{"formula": "MgTcC₂", "sg": "R-3m, no. 166", "xc": "revTPSS", "average volume per atom [A^3/atom]": 10.3}
{"formula": "PdPtTeS", "sg": "P42212", "xc": "HSE06", "average volume per atom [A^3/atom]": 20.9}
{"formula": "RbBiO3", "sg": "Pm-3m", "xc": "r²SCAN", "average volume per atom [A^3/atom]": 15.3}
{"formula": "NaSi₃As₃", "sg": "Cmc2₁, no. 36", "xc": "r2SCAN+rVV10", "average volume per atom [A^3/atom]": 23.6}
{"formula": "WPt₂", "sg": "Immm, no. 71", "xc": "r²SCAN", "average volume per atom [A^3/atom]": 15.2}
{"formula": "MoS₄", "sg": "Cccm, no. 66", "xc": "r2SCAN+rVV10", "average volume per atom [A^3/atom]": 20.7}
{"formula": "CaV2O4", "sg": "P21", "xc": "r2SCAN+U", "average volume per atom [A^3/atom]": 12.0, "experiment": "CaV2O4 (Pnma): volume 10.54 Å³/atom (diffraction)"}
{"formula": "K₃Na₃Sc₂In₄O₁₂", "sg": "C2/m, no. 12", "xc": "HSEsol", "average volume per atom [A^3/atom]": 12.8}
{"formula": "Sc₃Rh₄Al", "sg": "R-3m, no. 166", "xc": "r²SCAN", "average volume per atom [A^3/atom]": 15.7}
{"formula": "In₂TeO₅", "sg": "P-1, no. 2", "xc": "r2SCAN+rVV10", "average volume per atom [A^3/atom]": 13.5}
{"formula": "orthorhombic BaCO₃", "sg": "Pnma, no. 62", "xc": "HSE06", "average volume per atom [A^3/atom]": 15.4, "experiment": "volume 15.23 Å³/atom (298 K, diffraction)"}
{"formula": "In₃Al₂BiSb₄", "sg": "R3m, no. 160", "xc": "HSE06+D3", "average volume per atom [A^3/atom]": 31.7}
{"formula": "NaLa₂BiSeS", "sg": "P-3m1, no. 164", "xc": "rev-vdW-DF2", "average volume per atom [A^3/atom]": 29.7}
{"formula": "Sr₄Mg₈In₃Ga₃Al₂N₁₆", "sg": "Cm, no. 8", "xc": "r²SCAN", "average volume per atom [A^3/atom]": 13.5}
{"formula": "Na₃TaNb₂O₆", "sg": "P-6m2, no. 187", "xc": "r²SCAN", "average volume per atom [A^3/atom]": 10.9}
{"formula": "ScZrSb₂", "sg": "Pmma, no. 51", "xc": "r2SCAN+rVV10", "average volume per atom [A^3/atom]": 25.5}
{"formula": "marcasite-type OsSb₂", "xc": "r²SCAN", "average volume per atom [A^3/atom]": 21.7, "experiment": "volume 21.26 Å³/atom (diffraction)"}
{"formula": "Ag4S5", "sg": "P3m1", "case": "no spin", "xc": "r2SCAN+rVV10", "average volume per atom [A^3/atom]": 20.1}
{"formula": "NbO₂", "sg": "I4₁/amd, no. 141", "xc": "r²SCAN", "average volume per atom [A^3/atom]": 11.8, "experiment": "NbO2 (I41/a): volume 11.69 Å³/atom (diffraction)"}
{"formula": "TiPdPb", "sg": "P-4, no. 81", "xc": "r²SCAN", "average volume per atom [A^3/atom]": 20.5}
{"formula": "LiCaN", "sg": "Pnma, no. 62", "case": "without spin polarization", "xc": "r²SCAN", "average volume per atom [A^3/atom]": 14.1}
{"formula": "NaAlSi₆O(CN₂)₄N₆", "sg": "P2₁, no. 4", "xc": "r²SCAN", "average volume per atom [A^3/atom]": 13.4}
{"formula": "Mn₂HF₃", "sg": "P4₂/m, no. 84", "xc": "r²SCAN", "average volume per atom [A^3/atom]": 12.1}
{"formula": "Li₂TiO₂", "sg": "P3m1, no. 156", "xc": "r²SCAN", "average volume per atom [A^3/atom]": 11.1}